Simulation summary

## TbCoSi2 (Cmcm)
DFT (r2SCAN) results
average volume per atom: 16 A^3/atom
measured: volume = 16.27 Å³/atom (diffraction)

## BaIr2F12 (P-1)
r2SCAN+rVV10 results
average volume per atom: 14 A^3/atom

## NiPt2Si2 (P-1)
DFT (r2SCAN) results
average volume per atom: 14 A^3/atom

## NiI3 (R-3)
r2SCAN+U+rVV10 results
average volume per atom: 32 A^3/atom

## V2Mo6Cr (P-3m1)
DFT (r2SCAN) results
average volume per atom: 15 A^3/atom

## MgPdSn3 (C2/m)
DFT (r2SCAN) results
average volume per atom: 24 A^3/atom

## Ba3La2PuTe6 (C2/m)
r2SCAN+rVV10 results
average volume per atom: 37 A^3/atom

## BaMg4GeSi2 (P4/mmm)
DFT (r2SCAN) results
average volume per atom: 23 A^3/atom